PBEsol predicts that RhCoNiAl3 intermetallic (P4mm) has a mean atomic volume of 12.1 A^3/atom.

PBEsol gives Ba2Mg2AsPO (Cmcm) a ΔH_mix relative to Ba2Mg2As2O (I4/mmm) and Ba2Mg2P2O (I4/mmm) of 3.268 meV/atom.

MS0 predicts that a (001) film of TlCO2H (about 9 Å thick, with Se for the outermost O) has a calculated bandgap energy of 2.28 eV.

r²SCAN+rVV10 predicts that N_O (next to 3 Ni) in nickel zinc oxide Ni3ZnO7 (R-3) (1 in 28) has a ΔE_sub of 3.58 eV.

r2SCAN gives In2Al3P4As (Imm2) an E_f of -0.58 eV per atom.

HSE06 gives Al_Cd (next to 1 S and 3 Se) in ordered CdS0.25Se0.75 (Pmm2) (1 in 16) a calculated width of the largest electronic gap close to EF of 1.493 eV and a calculated electronic gap between occupied and empty levels of 0.000 eV.

PBEsol predicts that P substituting for O (site 3 of 3) in MgY2HfO6 (P21/c) (1 in 24) has a net spin magnetic moment per cell of 1 μ_B and a highest spin moment of any atom of 0.418 μ_B.

PBEsol predicts that V_Cu⁰ (site 1 of 3) in Rh3Cu5 intermetallic (R-3m) (32-atom cell) has a D(E) averaged from about 0.4 eV below to about 0.4 eV above EF of 0.985 states/eV per atom.

HSE06 gives Sn_Al (site 4 of 6) in Al3As2Sb (Pm) (1 in 12) a calculated width of the largest electronic gap close to EF of 0.630 eV and a calculated electronic gap between occupied and empty levels of 0.000 eV.

HSE06 predicts that the (010) surface plane of magnesium yttrium telluride MgY2Te4 (C2/m) (4.3 Å film) has a calculated bandgap energy of 2.92 eV.

r²SCAN+rVV10 predicts that the (100) surface of Mn4Co3Ni (I4/mmm) (6.0 Å film) has a workfunction of 4.49 eV.

optB88-vdW predicts that Sb_Ge (4-fold site) in barium gold zinc germanide Ba2Au4ZnGe3 (P-4m2) (16.7% Sb) has a D(E) averaged from about 0.4 eV below to about 0.4 eV above EF of 0.447 states/eV per atom.

PBEsol predicts that the barium gold tin antimonide BaAu2SnSb (I-4m2) has a calculated bandgap energy of 0.00 eV.

HSEsol predicts that SrAg2GeS4 (Pmn21) has a calculated bandgap energy of 2.34 eV. When SrAg2GeS4 (tetragonal Ag2BaGeS4 type, I-42m) is measured, the band gap is 1.73 eV (powder, diffuse reflectance).

HSE12s predicts that ZnMoF6 (R-3) has a net spin moment of 0.25 μ_B/atom.

MACE-MPA-0+D3(BJ) (machine-learned potential) gives a neutral Te vacancy in Mo2S3Te (P-3m1) (36-atom cell, from the pure elements) a ΔEf of 1.31 eV.